- Sc5IrIn4 (P4/mmm): r²SCAN E_form -0.67 eV per atom
- BaCa3Sn2Sb4 (C2), at 2 GPa: r²SCAN cell volume per atom 30.0 Å3/atom
- C36H30N4 (P-1): r²SCAN+D3(BJ) (remark: doubtful: the cell isn't fully relaxed) softest optical mode frequency at q = 0 (negative if unstable) 45.67 cm⁻¹
- Co5Al (Amm2), no spin: GGA-PBEsol density of electronic states g(E) within roughly 0.2 eV on either side of the Fermi level 2.156 states/eV per atom
- C15 LaOs2: GGA-PBEsol cell volume per atom 18.7 Å3/atom [experiment: volume 19.29 Å³/atom (diffraction)]
- Sb3S3O (P63/m): r²SCAN (remark: doubtful) density of electronic states g(E) within roughly 0.4 eV on either side of the Fermi level 0.255 states/eV per atom
- Y2ScGaO6 (R-3): mBJ (remark: doubtful) hole effective mass (harmonic mean over directions) 1.786 m0
- cobalt distannide (CoSn2) (I4/mcm), +3% uniaxial strain along [100]: revTPSS density of electronic states g(E) within roughly 0.2 eV on either side of the Fermi level 0.482 states/eV per atom